Calculated properties

| formula | symmetry | system | method | remark | result | measured |
|---|---|---|---|---|---|---|
| CuAu-ordered Ga2AsP | P-4m2, no. 115 | biaxially strained by -3% in the (001) plane | PW91 | - | calculated bandgap 0.91 eV | unstrained Ga2AsP (alloy, F-43m): band gap = 2.0 eV (300 K) |
| TiW | P3m1, no. 156 | - | PET-OMAD-S (machine-learned potential) | - | volume per atom 16.2 Å^3/atom | - |
| Ba2TiPbO6 | P4/mmm, no. 123 | - | DFT-PBEsol | - | volume per atom 14.0 Å^3/atom | - |
| TaVO5 | P2/m | - | DFT (r2SCAN) | - | volume per atom 15.2 Å^3/atom | TaVO5 (Pnma): volume = 16.19 Å³/atom (diffraction) |
| KSr2AsI2 | P-6m2, no. 187 | - | PET-MAD-S 1.6 (machine-learned potential) | - | volume per atom 38.1 Å^3/atom | - |
| NaHgCl2 | P4/mmm, no. 123 | - | DFT (LDA) | - | calculated bandgap 0.00 eV | - |
| cupric oxide | P4_2/mmc, no. 131 | lattice parameters set to AgO values | DFT-PBEsol | - | electronic density of states near the Fermi level (within about 0.2 eV) 0.623 states/eV per atom; average electron speed at the Fermi level 2.747 10⁵ m/s; second-order elastic constant C11 54.66 GPa; second-order elastic constant C12 17.68 GPa; second-order elastic constant C13 -3.13 GPa; second-order elastic constant C33 139.6 GPa | - |
| NaBiO2 | R-3m | - | DFT-PBEsol | - | directionally averaged hole effective mass (harmonic mean) 2.574 m0 | - |
| HfSnZr2O6Se2 | Fmm2, no. 42 | - | DFT-PBEsol | - | formation energy per atom -2.45 eV/atom | - |
| In2Ga2AlN5 | R3m | +1% uniaxial strain along [11-20] | DFT (LDA) | - | electron band mass 0.26 m0 | - |
| CdZnS2 | R3m, no. 160 | - | PET-OMat-S (machine-learned potential) | - | volume per atom 23.1 Å^3/atom | - |
| Co5Cu3 | Fmm2 | - | MEAM (force field) | without LO-TO splitting | highest optical phonon frequency at Γ 252 cm^-1 | - |
| alpha-gallium | - | - | DFT-PBEsol | doubtful | b-axis length 7.646 Å | a = 4.523, b = 7.661, c = 4.524 Å (diffraction, on the paper's own axes) |
| K2La2Hf3O10 | I4/mmm, no. 139 | lattice parameters set to K2La2Ti3O10 values | DFT-PBE | - | directionally averaged hole effective mass (harmonic mean) 1.942 m0 | - |
| KBaFe4As4 | C2/m, no. 12 | biaxially strained by +1.5% in the (100) plane | DFT-PBEsol | - | electronic density of states near the Fermi level (within about 0.2 eV) 0.831 states/eV per atom; spin polarisation of the electronic states near the Fermi level -35.98 %; largest local magnetic moment (spin contribution) 0.472 Bohr magnetons; strain energy 2.633 meV atom⁻¹; mean biaxial stress (tension positive) 1.048 GPa | - |
| HfZrN2O | Cm | - | HSE06@PBE | - | calculated lowest direct band-gap energy E_dir 3.330 eV | - |
| Ta3NbCo8 | R3m | - | PET-OMat-S (machine-learned potential) | - | second-order elastic constant C44 107.8 GPa; Voigt-Reuss-Hill Poisson ratio ν_VRH 0.270; aggregate compressional wave velocity V_P 5.492 km/s; aggregate shear-wave velocity V_S 3.081 km/s; Debye temperature (elastic) 438.3 K | - |
| LiBiO3 | R-3c | - | SevenNet-0+D3(BJ) (machine-learned potential) | - | formation energy per atom -1.30 eV/atom | - |
| In4Se3S | P3m1, no. 156 | - | PBE+D3(BJ) | - | second-order elastic constant C13 12.55 GPa; second-order elastic constant C33 37.00 GPa; second-order elastic constant C44 8.78 GPa; Voigt-Reuss-Hill Poisson ratio ν_VRH 0.276 | - |
| Sn3Ge3N8 | Imm2, no. 44 | - | r²SCAN+D3(BJ)-ATM | - | volume per atom 11.5 Å^3/atom | - |
| Al5NP3As | Imm2, no. 44 | - | PET-OMat-S (machine-learned potential) | without LO-TO splitting | highest optical phonon frequency at Γ 510 cm^-1 | - |
| Ba3ZrTi2O9 | Cmm2, no. 35 | 10 GPa | GLLB-SC | - | electron band mass 0.77 m0 | - |
| cubic potassium borohydride | F-43m, no. 216 | +1% strain applied along the [110] axis | DFT-PBE | - | calculated bandgap 6.18 eV | - |
| BaAlSiH | P3m1 | +3% biaxial strain in the (10-10) plane, other dimensions held | GW (G0W0@PBE) | doubtful: the step to a band edge, which was taken from another method's bands, may not hold here | calculated lowest direct band-gap energy E_dir 1.312 eV | - |